Calculated properties

ScGaAlN3 (P3m1) was studied in DFT (PBE), where its computed E_g equals 1.4 eV.
Within HSE06 hybrid DFT, tapiolite iron(II) tantalate (nonmagnetic calculation) is found to have a computed E_g of 2.1 eV.
Within r2SCAN+rVV10+SOC, GeSiCSn (P3m1) is found to have a computed E_g of 0.0 eV.
boron subarsenide (B6As) was studied in DFT (PBE), where its computed E_g equals 2.6 eV. As measured, it has a band gap of 3.47 eV (0 K, photoluminescence at 8-294 K).
Within DFT-LDA, ZrSnS2Se2 (Cm) (+1.2% biaxial strain in the (100) plane) is found to have a computed E_g of 0.0 eV.
Within HSE06 hybrid DFT, Rb2Ni3S4 (Fmmm) (-1.5% [010] uniaxial strain) is found to have a computed E_g of 2.3 eV.
Within DFT (PBE), NiAgCu2In2 (P-6m2) (at 3 GPa) is found to have a computed E_g of 0.0 eV.
Within HSE06 hybrid DFT, tetragonal barium titanate (P4mm) is found to have a computed E_g of 3.2 eV. As measured, it has a band gap of 3.4 eV.
Li4YTaO6 (C2) (+2.4% strain along [100], no Poisson relaxation) was studied in PBE0@PBE, where its computed E_g equals 6.6 eV.
Within vdW-DF-cx, rutile-type silica (at 6 gigapascals) is found to have a computed E_g of 5.6 eV. As measured, SiO2 (P42/mnm) at ambient pressure has an optical gap of 8.75 eV (single crystal, 290 K, optical absorption threshold).
Within DFT (PBE), NbReSi4 (C2/m) ((001) plane strained biaxially by +2.4%, remaining dimensions unchanged) is found to have a computed E_g of 0.0 eV.
Within r2SCAN meta-GGA, bismuth oxytelluride (I4/mmm) (remark: doubtful: the gap is so narrow that the bands may be crossed or inverted) is found to have a computed E_g of 0.1 eV.
YScSi2O7 (C2) (under biaxial strain of +2.4% in the (001) plane) was studied in DFT (PBEsol), where its computed E_g equals 4.6 eV.
Within DFT-LDA, 1T-tin diselenide (P-3m1) is found to have a computed E_g of 0.2 eV. Experimentally, SnSe2 (P-3m1) has a band gap of 1.02 eV.
Within HSE06@PBE, In6MoO12 (R-3) is found to have a computed E_g of 3.7 eV.
Within DFT (PBE), InAlTe3 (R-3) is found to have a computed E_g of 0.0 eV.